DFT results

Within EAM (force field), PdAgCu2 (P4/mmm) (+0.75% biaxial strain in the (001) plane) is found to have a volume of 14.1 Å³/atom.

In3P2As (Pmm2) (+1% biaxial strain in the (001) plane) was studied in r2SCAN, where its volume equals 26.9 Å³/atom.

Within MACE-MPA-0 (machine-learned potential), InAlPSb (R3m) is found to have a volume of 27.4 Å³/atom.

Pb₂BiVO₆ (P4/mmm) (under 6 GPa) was studied in PET-OMat-S (machine-learned potential) (remark: not the ground state), where its volume equals 14.1 Å³/atom. Experimentally, Pb2BiVO6 (Pc) at ambient pressure has a volume of 16.36 Å³/atom (diffraction).

magnesium dititanate (Pmmn) was studied in AM05, where its volume equals 12.1 Å³/atom. In experiments on MgTi2O5 (Cmcm), the volume is 11.37 Å³/atom (diffraction).

Within PBEsol, moganite (silicon dioxide) (C2/c) (under uniaxial strain of +2% in the [001] direction) is found to have a volume of 13.3 Å³/atom. As measured, unstrained SiO2 (C2/c) has a volume of 12.67 Å³/atom (298 K, diffraction).

51R-carborundum (R3m) (+1.6% (0001) biaxial strain) was studied in PBE, where its volume equals 10.8 Å³/atom. As measured, unstrained SiC (51-layer polytype, R3m) has a volume of 10.34 Å³/atom (diffraction).

Within MACE-MPA-0 (machine-learned potential), WMo₂N₃ (P3̄m1) (under uniaxial strain of -3% in the [11̄00] direction) is found to have a volume of 9.8 Å³/atom.

Mg6CdZnO8 (C2/m) (+2.25% uniaxial strain along [100]) was studied in MACE-MPA-0 (machine-learned potential), where its volume equals 10.3 Å³/atom.

ordered AlAs₀.₇₅Sb₀.₂₅ (Pmm2) (-0.8% (100) biaxial strain) was studied in PET-MAD-S 1.6 (machine-learned potential), where its volume equals 24.2 Å³/atom.

Within PBEsol, PbTiO2Te (P4/mmm) is found to have a volume of 18.1 Å³/atom.

ScGe2SbTe5 (P3m1) was studied in LDA, where its volume equals 28.1 Å³/atom.

cupric sulfide (P4₂/mmc) (under uniaxial strain of -0.8% in the [100] direction) was studied in PBEsol, where its volume equals 17.3 Å³/atom. When unstrained CuS (P63/mmc) is measured, the volume is 17.01 Å³/atom (diffraction).

zinc blende Sn₀.₅Ge₀.₅ was studied in GFN1-xTB (tight binding), where its volume equals 28.3 Å³/atom.

half-Heusler yttrium platinum bismuth (under uniaxial strain of -2% in the [111] direction) was studied in PBE, where its volume equals 25.4 Å³/atom.

SrZn2Sb2 (P-3m1) was studied in PET-MAD-S 1.6 (machine-learned potential), where its volume equals 27.2 Å³/atom. Experimentally, it has a volume of 27.06 Å³/atom (diffraction).

Within PBE, Cu3Au-type PtNi₃ is found to have a volume of 12.2 Å³/atom.

CoNi₂Si₆ (P3̄m1) (+0.75% (0001) biaxial strain) was studied in PBE, where its volume equals 13.3 Å³/atom.

Within SevenNet-0+D3(BJ) (machine-learned potential), ordered InSe₀.₅S₀.₅ (P6̄m2) is found to have a volume of 27.7 Å³/atom.

ordered Hf₀.₇₅Zr₀.₂₅O₂ (P4̄2m) was studied in PBEsol, where its volume equals 10.9 Å³/atom.

Ta₃Nb₃AsP₅ (Cm) (under uniaxial strain of -1.2% in the [001] direction) was studied in PET-MAD-S 1.6 (machine-learned potential), where its volume equals 16.0 Å³/atom.

MgZn2O3 (Cm) (Cm order with 44% unlike pairs) was studied in PBEsol, where its volume equals 11.9 Å³/atom.

Within PBE, InGa5N2As4 (Pm) is found to have a volume of 20.2 Å³/atom.

Within PBEsol, Pb₂GaNbO₆ (P4/mmm) is found to have a volume of 12.5 Å³/atom.